First-principles data

PBEsol run on Ca3 O4 Zn1 (No. 25) finished: volume = 14.9 Å³ per atom
MACE-MPA-0 (machine-learned potential) run on S1 Sn1 Te1 (No. 216) finished: volume = 29.4 Å³ per atom
rev-vdW-DF2 run on KNaAl2Te4 (I422) finished: volume = 30.3 Å³ per atom
r2SCAN+rVV10 run on Al4 Ga2 N3 Sb3 (No. 156), under 1 GPa finished: volume = 17.3 Å³ per atom
MACE-MPA-0 (machine-learned potential) run on Br1 Cl1 In1 K1 (No. 99), (100) in-plane biaxial strain of +1% finished: volume = 31.5 Å³ per atom
PBE run on Sr3SnSe (P3m1) finished: volume = 40.7 Å³ per atom
GFN1-xTB (tight binding) run on 2H-tungsten(IV) selenide (No. 194), (0001) in-plane biaxial strain of +3.6% finished: volume = 20.0 Å³ per atom; vs experiment: unstrained WSe2 (P63/mmc): volume = 20.15 Å³/atom (diffraction)
LAK run on Ge1 N4 Si2 (No. 11) finished: volume = 11.2 Å³ per atom
PBE run on Mg1 Pb2 Se1 Te2 (No. 107) finished: volume = 30.8 Å³ per atom
MACE-MPA-0 (machine-learned potential) run on Al2 Ni1 Pt1 (No. 31), (100) in-plane biaxial strain of +1.5% finished: volume = 14.3 Å³ per atom
PBE run on spinel tritin tetranitride finished: volume = 13.6 Å³ per atom
PBEsol run on ordered BaS0.5Te0.5 (No. 166), (0001) in-plane biaxial strain of +0.75% finished: volume = 36.8 Å³ per atom